DFT results

r2SCAN run on Hf5Pt19 (P-62m) finished: density ρ = 19.88 g/cm3, energy above the lowest-energy combination of other phases = 49 meV/atom, E_coh = 6.75 eV/atom, DOS at EF = 0.48 per eV per atom
r2SCAN run on half-Heusler PbAuY(1 1 0) finished: surface energy = 1.16 J/m^2
r2SCAN run on CeBa4O6 (R-3c) finished: magnetization M = 0.00 μ_B/atom
r2SCAN run on ScMg3 (P4/nmm), interstitial H finished: binding energy of a single interstitial H atom = 1.10 eV, relaxation volume Ω_rel of an interstitial hydrogen atom = 1.3 Å^3, net spin moment change of the simulation cell after inserting one hydrogen atom = -0.98 Bohr magnetons
r2SCAN run on neptunium(VI) oxide (Pnma) finished: density ρ = 6.84 g/cm3, energy above the lowest-energy combination of other phases = 7 meV/atom, E_coh = 6.19 eV/atom
r2SCAN run on As solute in (001)-oriented Si (+1% strain) in contact with Sb at Δμ = −0.47 eV finished: γ = 0.779 J/m^2, critical Δμ for surface clearing = -1.10 eV, distance to the nearest phase transition = 0.62 eV, E_seg = -1.12 eV
r2SCAN run on GaSbF8 (C2/m) finished: heat of formation = -2.53 eV/atom
r2SCAN run on BaAg2GeS4 (I-42m) finished: average volume per atom = 23.7 Å^3/atom [experimental value: volume = 23.36 Å³/atom (diffraction)]
r2SCAN+rVV10 run on OsMgSrO6 (P-31c) finished: theoretical VBM–CBM gap = 1.47 eV
r2SCAN+rVV10 run on PbTeI2 (P21/m) finished: average volume per atom = 47.2 Å^3/atom
r2SCAN run on Al5Pt7Ir6Zr2 (P4/mmm) finished: magnetization M = 0.00 μ_B/atom
VASP (PBEsol) run on cadmium-doped GaSe with a dopant concentration of 10^18 cm⁻³, grown at 900 °C and anion share 1 finished: log10 hole carrier concentration (cm-3) = 17.79, log10 of the compensating charge concentration in cm⁻³ = 16.94, thermodynamic supersaturation = -0.110 eV